DFT results

Crystal	Space group	Case	lab value	Functional	Remark	Result
MgCoO2	P3m1	-	-	PET-OMat-S (machine-learned potential)	not the ground state	elastic constant C44 36.77 GPa
CdHg3SeTe3	Pmm2	-	-	PBEsol	-	bulk modulus 44 GPa
rhombohedral scandium gallium aluminum nitride Sc₂GaAl₂N₅	R3̄m, #166	on the lattice of Sc2InAl2N5	-	LDA	-	calculated band gap 0.61 eV
monoclinic IrTe₂ (iridium ditelluride)	C2/m, #12	-	a = 19.945, b = 3.996, c = 5.313 Å (powder XRD, on the paper's own axes); IrTe2 (P-3m1): density = 10.3 g/cm³ (X-ray density)	PBE+D3(BJ)	-	density 10.48 g/cm³; mean distance to the nearest neighbour 2.631 Å; lattice constant a 20.02 Å; lattice constant b 4.025 Å; lattice constant c 5.276 Å; β of the conventional cell 90.81 °
indium gallium telluride In₃GaTe₄	-	two-dimensional (2D) nanosheet	-	HSE06	-	electron affinity 3.88 eV
orthorhombic BaHfO₆SrZr	Pmmm, #47	-	-	LDA	doubtful: it includes the strain energy of another functional's geometry	energy of formation -3.70 eV per atom
orthorhombic AsGa₂P	Pmn2₁, #31	-1% biaxial strain in the (001) plane	-	GFN1-xTB (tight binding)	without LO-TO splitting	top optical phonon 327 cm⁻¹
rutile titanium dioxide	P4₂/mnm, #136	at 4.5 GPa	TiO2 (rutile, P42/mnm) at ambient pressure: density = 4.28 g/cm³	PBE	-	density 4.227 g/cm³; mean distance to the nearest neighbour 1.952 Å; shortest distance from Ti to another atom 1.952 Å
Ga3AlAs4	P3m1	+0.75% uniaxial strain along [0001]	-	MACE-MPA-0+D3(BJ) (machine-learned potential)	-	energy relative to the unstrained cell 0.569 meV/atom; uniaxial stress, positive in tension 1.048 GPa
Ge3SiO8	Cmmm	-	-	MACE-MPA-0 (machine-learned potential)	-	volume 9.3 Å³ per atom
trigonal NbS₂Se₄Ti₂	P3m1, #156	-	-	rev-vdW-DF2	-	volume 20.7 Å³ per atom
CoSi2	I4/mmm	-	CoSi2 (Fm-3m): formation enthalpy = -24.6 kcal/mol (298 K)	PBE	-	energy of formation -0.10 eV per atom
tetragonal W-Mo compound W₅Mo₂	I4/mmm, #139	-	-	AM05	-	density of states within about 0.2 eV of the Fermi level 0.509 states/eV per atom
tetragonal magnesium cadmium oxide MgCd₄O₅	I4̄, #82	-	-	PBEsol	doubtful: the gap is so narrow that the bands may be inverted	mean electron mass 0.06 electron masses
trigonal VSe₂ (vanadium diselenide)	P3̄m1, #164	at 3 GPa	VSe2 (1T, P-3m1) at ambient pressure: a = 3.35, c = 6.12 Å	r2SCAN+D3(BJ)	-	lattice constant a 3.292 Å; lattice constant c 5.921 Å; density 6.240 g/cm³; mean distance to the nearest neighbour 2.452 Å; mean distance from the V site to its 6 nearest neighbours 2.452 Å
rhombohedral indium aluminum oxide InAl₃O₆	R3, #146	+0.75% biaxial strain in the (10-10) plane	-	PBE	-	mean electron mass 0.34 electron masses
orthorhombic lutetium silver selenide LuAgSe₂	P2₁2₁2₁, #19	+2.4% uniaxial strain along [100]	-	r2SCAN	-	calculated smallest direct gap 1.613 eV
Cd3CTe	Pmmm	at 4 GPa	-	LDA (VWN)	-	density of states within about 0.2 eV of the Fermi level 0.240 states/eV per atom
trigonal indium gold antimonide InAuSb₂	P3m1, #156	-	-	r2SCAN	doubtful: it includes the strain energy of another functional's geometry	energy of formation 0.02 eV per atom
OSSn₂	-	two-dimensional (2D) nanosheet, -2% biaxial strain in its plane	-	PBEsol	doubtful	ionization potential 4.99 eV
hexagonal ScN (scandium nitride)	P6₃/mmc, #194	-	ScN (Fm-3m): volume = 10.94 Å³/atom (diffraction)	LDA	-	volume 12.9 Å³ per atom
trigonal indium cerium arsenide In₂CeAs₂	P3̄m1, #164	-	-	PW91	-	largest spin moment on one atom 0.000 μB
MoSeTe	-	sheet, +2.4% uniaxial strain in its plane, at right angles to a shortest lattice vector	-	HSE06@PBE	-	calculated band gap 1.50 eV
tetragonal Mg₅Se₄Te	I4̄m2, #119	-	-	HSE06	-	calculated smallest direct gap 2.961 eV